HSE06 run on Sn2Ge9Si [Cm], Sb substituting for Sn (next to 4 Ge), 1 in 4 finished: calculated energy of the lowest unoccupied state relative to the highest occupied state = 0.000 eV
HISS run on Ni2Mo3O8 [P63mc] finished: calculated energy of the lowest unoccupied state relative to the highest occupied state = 3.350 eV, maximum local spin moment = 1.760 Bohr magnetons [lab value: ordered moment 1.1 μB (hexagonal, polar honeycomb M2Mo3O8 type, single crystal, for Ni, 2 K, single-crystal neutron diffraction)]
PBEsol run on BaTiAs2O8 [#147], neutral V_{As}, simulation box of 36 atoms finished: calculated energy of the lowest unoccupied state relative to the highest occupied state = 0.941 eV
r2SCAN run on In2SSeTe, sheet finished: calculated energy of the lowest unoccupied state relative to the highest occupied state = 0.000 eV
GW (G0W0 from r2SCAN) run on Li2InGaTe4 [#82], neutral Ga_{Li} (site 2 of 2), simulation box of 40 atoms finished: calculated energy of the lowest unoccupied state relative to the highest occupied state = 1.498 eV
revTPSS run on PtTe2 [#205], neutral V_{Pt}, simulation box of 24 atoms finished: calculated energy of the lowest unoccupied state relative to the highest occupied state = 0.000 eV
r2SCAN run on Ta2Nb6AsP7 [#6], neutral V_{P} (site 2 of 7), simulation box of 32 atoms finished: calculated energy of the lowest unoccupied state relative to the highest occupied state = 0.000 eV
optB86b-vdW run on Cu2HgSiSe4 [Pmn21], Bi substituting for Cu, 1 in 8 finished: calculated energy of the lowest unoccupied state relative to the highest occupied state = 0.000 eV
PBE0 run on stannite Cu2CdSnSe4 [#121] finished: calculated energy of the lowest unoccupied state relative to the highest occupied state = 1.308 eV
HSE06 run on SrGe2 [#166], neutral V_{Sr}, simulation box of 24 atoms finished: calculated energy of the lowest unoccupied state relative to the highest occupied state = 0.000 eV
r2SCAN run on Sn2Ge7Si7 [#6], As_{Sn} (next to 3 Ge and 1 Si), 1/4 substitution finished: calculated energy of the lowest unoccupied state relative to the highest occupied state = 0.000 eV
DSH run on CuSeO4 [#15], neutral V_{Se}, simulation box of 36 atoms finished: calculated energy of the lowest unoccupied state relative to the highest occupied state = 3.700 eV, total magnetization of the cell = 4 Bohr magnetons, maximum local spin moment = 0.884 Bohr magnetons
HSE06+D3(BJ) run on In4TeSe2S [Pm], Sn substituting for In (site 4 of 8), 1 in 16 finished: calculated energy of the lowest unoccupied state relative to the highest occupied state = 0.000 eV
PBEsol run on InN, Ru_{In}, 1/24 substitution finished: calculated energy of the lowest unoccupied state relative to the highest occupied state = 0.000 eV
HSE06 run on ZrTi3Te8, sheet finished: calculated energy of the lowest unoccupied state relative to the highest occupied state = 0.049 eV
TM run on In5Ga2P3As4 [Cm] finished: calculated energy of the lowest unoccupied state relative to the highest occupied state = 0.134 eV